Computed values

formula; symmetry; functional; result; experiment
BiHfZn; P4/nmm; HISS; mean atomic volume 22.2 Å3/atom; -
Ru; -; MACE-MPA-0 (machine-learned potential); mean atomic volume 13.9 Å3/atom; volume = 13.57 Å³/atom (diffraction)
SrThBr6; R-3; HSE06; computed electronic band gap 5.53 eV; -
SnHgAg₂Se₄; I-42m; LDA; "C44 21.72 GPa; maximum zone-centre vibrational frequency of the computational cell 223.1 cm-1; Voigt-Reuss-Hill Poisson ratio ν_VRH 0.386; polycrystalline longitudinal sound velocity 3.444 km/s; transverse acoustic velocity v_T in polycrystalline form 1.484 km/s; Debye characteristic temperature from elastic data 167.2 K"; -